Simulation summary

ReSTe (space group R3m), free-standing 2D crystal, number of layers: 1 by DFT (PBEsol) (remark: doubtful: it includes the strain energy of another functional's geometry) -> heat of formation -0.07 eV per atom
D022 TiAl3 (space group I4/mmm), (100) surface, 3.8 Å film by WC -> density of states within about 0.2 eV of the Fermi energy 1.056 states/eV per atom
Li$_3$Ag (space group Fm$\bar{3}$m) by PET-OMAD-S (machine-learned potential) (remark: doubtful: the cell and its end members may not have kept one structure) -> ΔE$_{mix}$ vs. Im$\bar{3}$m Li and Im$\bar{3}$m Ag -133.4 meV/atom
hexagonal Na3Bi (space group P63/mmc), (0001) surface, 5.6 Å film by DFT (PBEsol) -> theoretical energy gap 0.00 eV [observed: Na3Bi (monolayer (single triple layer), (001) oriented, P63/mmc): band gap = 0.44 eV (monolayer, film, 5 K, scanning tunnelling spectroscopy)]